Computed values

| Formula | Space group | System | Method | Remark | Result | experiment |
|---|---|---|---|---|---|---|
| orthorhombic Tm3Ru2Ge3 | Cmcm, orthorhombic | - | DFT-r2SCAN | 4f levels left out | computed energy band gap 0.00 eV | - |
| monoclinic dialuminum tritelluride | Cc, monoclinic | - | DFT-r2SCAN | - | E_form -0.55 eV per atom | Al2Te3 (phase not stated): formation enthalpy -0.676 eV/atom (298 K, combustion microbomb calorimetry) |
| tetragonal ordered In1.5Al0.5S3 | I41/amd, tetragonal | - | DFT-HSE06 | - | total magnetic moment per atom 0.00 μ_B/atom | - |
| 2H epsilon-gallium monoselenide | - | - | r2SCAN+rVV10 | - | V/N 24.6 Å³/atom | volume 24.14 Å³/atom (diffraction) |
| tetragonal CuAlSi2P4 | I-4, tetragonal | (100) surface plane, slab: large | the study of adsorption in HSE06 (starting from r2SCAN's structures) | at this coverage | HSE06-calculated hydrogen adsorption energy ΔE_H -0.10 eV | - |
| CsZr2As2N | I4/mmm | - | DFT-r2SCAN | - | total magnetic moment per atom 0.00 μ_B/atom | - |
| La7Ni8HfO16(O2)8 | P1 | - | r2SCAN+U | - | E_form -1.92 eV per atom | - |
| rhombohedral La13Nd6O28 | R3m, rhombohedral | - | DFT-r2SCAN | - | G-modulus 38 GPa; Young modulus 104 GPa | - |
| orthorhombic Ni3RhPt2 | Cmmm, orthorhombic | - | DFT-r2SCAN | - | E_form -0.08 eV per atom | - |
| SnSe2 | Pnma | - | DFT-r2SCAN | - | density ρ 5.62 g/cc; energy relative to the most stable decomposition products 29 meV atom⁻¹; cohesive energy (E_coh) 3.17 eV per atom | SnSe2 (P-3m1): cohesive energy 3.03 eV per atom (heats of formation); SnSe2 (trigonal, P-3m1): density 6.01 g/cm³ |
| trigonal HfTi2O6 | P-31m, trigonal | - | DFT-r2SCAN | - | total magnetic moment per atom 0.00 μ_B/atom | - |
| tetragonal Zn3GaO4 | I-42m, tetragonal | (112) surface plane | DFT-r2SCAN | - | E_surf 0.60 J m-2 | - |
| tetragonal La2Nb2O7Br2 | P42/m, tetragonal | - | DFT-r2SCAN | - | V/N 16.7 Å³/atom | - |
| CaMnAlO4 | Pnma | - | r2SCAN+U | - | G-modulus 94 GPa; Young modulus 239 GPa | - |
| orthorhombic CsBaSb | Pnma, orthorhombic | - | r2SCAN+rVV10 | - | E_form -1.02 eV per atom | - |
| orthorhombic Zn4PtO6 | Immm, orthorhombic | (101) surface plane | DFT-r2SCAN | - | E_surf 1.40 J m-2 | - |
| monoclinic silver(I) tellurite | P21/c, monoclinic | - | DFT-r2SCAN | - | V/N 15.3 Å³/atom | volume 15.13 Å³/atom (diffraction) |
| PrRhGe2 | Cmcm | - | DFT-r2SCAN | 4f moments left out | total magnetic moment per atom 0.00 μ_B/atom | - |
| trigonal MnSbF9 | P-3, trigonal | - | r2SCAN+rVV10 | - | bulk elastic modulus 23 GPa | - |
| trigonal Y6Ge2SiS14 | P3, trigonal | - | DFT-r2SCAN | - | G-modulus 30 GPa; Young modulus 78 GPa | - |
| monoclinic Os2Be2AlSi | C2, monoclinic | - | DFT-r2SCAN | - | total magnetic moment per atom 0.00 μ_B/atom | - |
| triclinic Bi3SnTa3WO16 | P-1, triclinic | (100) surface plane, slab: large | the study of adsorption in HSE06+D4 (starting from r2SCAN's structures) | - | energy of adsorption of OH from the D4-corrected HSE06 hybrid functional 1.53 eV | - |
| CrB-type ScSi | Cmcm | (111) surface | DFT-r2SCAN | - | E_vac − E_F 4.09 eV | - |
| cubic MoCo2Zn | Fm-3m, cubic | - | DFT-r2SCAN | - | density ρ 9.40 g/cc; energy relative to the most stable decomposition products 69 meV atom⁻¹; cohesive energy (E_coh) 4.10 eV per atom; total DOS at the Fermi energy 0.26 per eV per atom | - |